Fe3Ga (space group No. 71), +1% uniaxial strain along [010] by HSE06 hybrid DFT → net spin moment 2.2 μ_B/atom
hcp Ni (space group P63/mmc), +1.5% shear strain between [1-100] and [11-20] by ADP (force field) → lowest zone-center optical phonon frequency (negative if imaginary) 139.5 1/cm
NaPbTlBr6 (space group No. 149) by DFT (PBEsol) → mean electronic dielectric constant ε∞ 4.396, isotropically averaged refractive index n(λ → ∞) 2.097
In2SiGeO7 (space group No. 4) by HSE06 hybrid DFT (remark: doubtful: the cell and its end members may not have kept one structure) → alloy formation enthalpy from the P21/c parent compounds In2Si2O7 and In2Ge2O7 5.085 meV atom⁻¹
Cu2CaSiSe4 (space group I-42m) by DFT (PBEsol) → θD from elastic constants 170.1 K
ScZr2N3 (space group No. 164) by HSE06 hybrid DFT → ΔEf -2.0 eV per atom
Na2SrSiO4 (space group No. 121) by PBEsol+D3 → harmonic mean of the directional hole effective masses 3.572 mₑ
InAgCu2Sn8 (space group No. 139) by TM → calculated E_gap 0.0 eV
InGaB2N4 (space group No. 121), -0.8% uniaxial strain along [001] by PET-OMat-S (machine-learned potential) → atomic volume 9 Å³/atom
ScW5 (space group No. 65) by vdW-DF → density of states N(E) averaged over approximately EF ± 0.2 eV 0.662 states/eV per atom
SrMg2Sn2 (space group I4/mmm), +2.4% uniaxial strain along [110] by MACE-MPA-0 (machine-learned potential) → atomic volume 29 Å³/atom
Sn2Zn2SSe3 (space group No. 160) by GW (G0W0@r2SCAN) → calculated E_gap 0.9 eV
YAlN2 (space group P2/m) by DFT (PBEsol) → ΔEf -1.3 eV per atom
MoIn (space group P21/m) by r2SCAN meta-GGA → ρ_calc 9.415 g/cm^3, mean NN distance 2.701 Å, lattice parameter a 2.996 Å, unit-cell edge length b 4.331 Å, c-axis lattice parameter 5.864 Å, angle β between the conventional lattice vectors a and c 102.2 °
MgCd2O3 (space group No. 9) by r2SCAN meta-GGA → ΔEf -1.7 eV per atom
L21 MnPd2Sn by optPBE-vdW → density of states N(E) averaged over approximately EF ± 0.2 eV 0.491 states/eV per atom, ⟨vF⟩ 6.205 10⁵ m/s, spin polarisation in the vicinity of the Fermi level -20.08 %, largest atomic spin magnetic moment 3.895 Bohr magnetons; vs experiment: ordered moment 4.23 μB (for Mn, magnetic and neutron diffraction study)